Simulation summary

formula & symmetry & system & method & remark & result & measured \\
\hline
La2RuAlO6 & P4/mmm & at 5 GPa & DFT-PBEsol & doubtful & highest spin magnetic moment among all atomic sites 0.065 Bohr magnetons & - \\
Au3PS3 & R3c & - & PET-OMat-S (machine-learned potential) & - & C44 12.09 GPa; ν_H 0.386; speed of sound (longitudinal, polycrystalline) 2.314 km s⁻¹; transverse wave speed c_T in a polycrystalline solid 0.996 km s⁻¹; Debye temperature from elastic constants 119.0 K & - \\
SnSb2Te4 & - & sheet, +6% in-plane uniaxial strain perpendicular to the shortest lattice vector & DFT-PBEsol & - & strain-induced change in total energy 18.95 meV/atom; uniaxial stress as force per unit width (positive for tension) 4.389 N/m & - \\
β-nickel monoaluminide & - & under biaxial strain of -1.5% in the (111) plane & PET-MAD-S 1.6 (machine-learned potential) & - & volume per atom 11.4 Å³ per atom & unstrained NiAl (Pm-3m): volume 11.96 Å³/atom (diffraction) \\
MgCd2HgTe4 & Cm & -2.4% uniaxial strain along [001] & r2SCAN+rVV10 & - & calculated lowest direct bandgap 1.088 eV & - \\
boron arsenide & P6_3/mmc, #194 & - & PW91 & - & mean density of states in a window of roughly ±0.2 eV centred on E_F 0.320 states/eV per atom; mean carrier speed at the Fermi energy 11.05 10⁵ m/s; energy difference ΔE with respect to the zincblende phase 1019 meV/atom & - \\
GaCr3O & Pm-3m, #221 & - & DFT-PBEsol & doubtful & lowest q = 0 optical phonon frequency ν_opt (minus sign if imaginary) 46.01 cm⁻¹ & - \\
cadmium antimonide & Fm-3m, #225 & - & DFT-PBEsol & - & mean density of states in a window of roughly ±0.2 eV centred on E_F 0.522 states/eV per atom; mean carrier speed at the Fermi energy 10.94 10⁵ m/s & - \\